Computed values

Q: What does rigid-ion Morse (force field) give for ZrTiO4 [P-421m] (-1% uniaxial strain along [001])?
A: The volume is 11.6 Å³/atom.

Q: What does BLYP give for Mg4 O7 Zn3 [R-3m] (ordering with R-3m symmetry, 14% of pairs unlike)?
A: The volume is 10.2 Å³/atom.

Q: What does DFT-HSE06 give for Li2ZnBr2I2 [P1] (+2% uniaxial strain along [010])?
A: The volume is 32.1 Å³/atom.

Q: What does DFT-r2SCAN give for Bi2 S3 [P31c] (+0.8% biaxial strain parallel to (0001))?
A: The volume is 27.1 Å³/atom.
Experimentally, unstrained Bi2 S3 (Pnma) has a volume of 25.36 Å³/atom (diffraction).

Q: What does DFT-PBEsol give for Rh5Pt [P4/mmm]?
A: The volume is 13.8 Å³/atom.

Task: estimate the MACE-MPA-0 (machine-learned potential) result for Cr1 Cs1 Te2 [R3m].
Answer: volume 33.6 Å³/atom

Task: estimate the DFT (LDA) result for Ag1 Cl3 K1 [R-3c] (-0.8% biaxial strain parallel to (0001)).
Answer: volume 23.4 Å³/atom

Task: estimate the DFT-r2SCAN result for V4MoSi3 [Cmmm] (at 2 GPa).
Answer: volume 13.1 Å³/atom

Task: estimate the MACE-MPA-0 (machine-learned potential) result for Co1 Fe1 Si1 [P6_3/mmc].
Answer: volume 11.2 Å³/atom

Q: What does DFT-PBEsol give for BaBiSe2F [P4/nmm]?
A: The volume is 26.5 Å³/atom.

Q: What does DFT-PBEsol give for Al2 C1 Mo3 [P4_132] (uniaxial strain ∥ [111]: +1.6%)?
A: The volume is 13.3 Å³/atom.

Task: estimate the MACE-MPA-0+D3(BJ) (machine-learned potential) result for GeBr4 [I-42m] (at 6 GPa).
Answer: volume 26.5 Å³/atom
In experiments on GeBr4 (P21/c) at ambient pressure, the volume is 34.68 Å³/atom (93 K, diffraction).

Task: estimate the GAM result for Ge2 Mo1 Te4 [C2/m].
Answer: volume 33.1 Å³/atom

Task: estimate the DFT-r2SCAN result for Ir3 V2 Zn1 [P4/mmm] (under 3 GPa pressure).
Answer: volume 13.6 Å³/atom

Task: estimate the DFT-r2SCAN result for Ca1 Cu4 Mg1 Sb4 Sr2 [C2/m] (-0.5% biaxial strain parallel to (001)).
Answer: volume 23.6 Å³/atom

Task: estimate the MACE-MPA-0+D3(BJ) (machine-learned potential) result for Ac2 O4 Zn1 [I4/mmm] (+0.5% biaxial strain parallel to (001)).
Answer: volume 14.5 Å³/atom

Q: What does SevenNet-0 (machine-learned potential) give for Cd2 Hg1 S4 Zn1 [Pm] (ordering with Pm symmetry, 62% of pairs unlike)?
A: The volume is 24.9 Å³/atom.

Task: estimate the SevenNet-l3i5 (machine-learned potential) result for Al1 Na1 S4 Si1 [I-4].
Answer: volume 24.2 Å³/atom

Task: estimate the r2SCAN+rVV10 result for Au1 Ni2 Pt2 Sc1 [Imm2].
Answer: volume 14.8 Å³/atom

Task: estimate the DFT-HSE06 result for Ag3 K1 S2 Se2 Zr1 [Cmm2] (+3% biaxial strain parallel to (001)).
Answer: volume 30.0 Å³/atom

Q: What does MACE-MPA-0 (machine-learned potential) give for Ni4 Zr3 [I4/mmm]?
A: The volume is 15.9 Å³/atom.

Q: What does DFT-PBEsol give for ZnAg2SiTe3S [P1]?
A: The volume is 26.5 Å³/atom.

Task: estimate the GFN1-xTB (tight binding) result for Ga4AlP5 [I-4m2] (at 1.5 GPa).
Answer: volume 21.8 Å³/atom

Q: What does DFT-r2SCAN give for V5S4 [I4/m] (-1.2% biaxial strain in the (100) plane)?
A: The volume is 13.9 Å³/atom.
Experiment gives unstrained V5S4 (I4/m) a volume of 14.47 Å³/atom (diffraction).

Q: What does DFT-HSE06 give for Ga3 Ir7 [C2/m]?
A: The volume is 14.2 Å³/atom.

Q: What does DFT-PBEsol give for Al1 Co2 Sn2 [P-3m1] (+1% biaxial strain parallel to (10-10))?
A: The volume is 15.9 Å³/atom.

Q: What does PET-OMat-S (machine-learned potential) give for Al5AgSeS7 [R3m]?
A: The volume is 19.3 Å³/atom.

Q: What does vdW-DF-cx give for Ir2 Y1 Zn3 [P6/mmm]?
A: The volume is 16.5 Å³/atom.

Q: What does DFT-r2SCAN give for Ge1 In1 Te2 [P4/mmm]?
A: The volume is 28.5 Å³/atom.

Task: estimate the PET-OMat-S (machine-learned potential) result for Fe1 Ni4 Pd3 [Immm].
Answer: volume 12.7 Å³/atom

Task: estimate the DFT (LDA) result for half-Heusler TiPtGe [F-43m] (-0.75% uniaxial strain along [110]).
Answer: volume 17.0 Å³/atom

Task: estimate the GFN1-xTB (tight binding) result for As5 B1 Ga3 In1 [R3m] (under 2 GPa pressure).
Answer: volume 21.4 Å³/atom